HSE06 hybrid DFT predicts that monoclinic GaAlB₂N₄ (Pm) has a cell volume per atom of 8 Å³/atom. r2SCAN-L gives BaAg2Ga2 (I4/mmm) a cell volume per atom of 24 Å³/atom. PET-OMAD-S (machine-learned potential) predicts that orthorhombic PbSnSSe (Pmm2) has a cell volume per atom of 27 Å³/atom. MACE-MPA-0 (machine-learned potential) gives MgZn5S3Se3 (P3m1) a cell volume per atom of 23 Å³/atom. r2SCAN+SOC gives LiIrTe2 (P-3m1) a cell volume per atom of 22 Å³/atom. r2SCAN+D4 predicts that monoclinic BaMgTe₂ (Cm) has a cell volume per atom of 34 Å³/atom. optB88-vdW gives trigonal ZrWS₃Te (P3m1) a cell volume per atom of 22 Å³/atom. r2SCAN meta-GGA predicts that Al7P5Sb2 (R3m) has a cell volume per atom of 23 Å³/atom. DFT (PBEsol) gives tetragonal HfZr₂TiO₈ (P-42m) (biaxially strained by +1% in the (100) plane) a cell volume per atom of 11 Å³/atom. In the lab, GeTe (Fm-3m) shows a volume of 26.81 Å³/atom (diffraction). vdW-DF3-opt2 predicts that trigonal GeTe (germanium(II) telluride) (P3m1) has a cell volume per atom of 30 Å³/atom. r2SCAN meta-GGA predicts that tetragonal BaSrZr₂O₆ (I-42m) has a cell volume per atom of 14 Å³/atom. r2SCAN meta-GGA gives tetragonal La₂W₄SiGe₃C₂ (I4mm) a cell volume per atom of 17 Å³/atom. r2SCAN meta-GGA predicts that rhombohedral K₃Au₃P₂ (R-3m) has a cell volume per atom of 27 Å³/atom. DFT (PBEsol) gives rhombohedral Cd₄SSeTe₂ (R3m) (biaxially strained by -1% in the (0001) plane) a cell volume per atom of 30 Å³/atom. r2SCAN+D3(BJ) predicts that ZrSn3Se8 (P2/m) has a cell volume per atom of 26 Å³/atom. optB86b-vdW predicts that tetragonal WAgPtNi (I-4m2) has a cell volume per atom of 14 Å³/atom.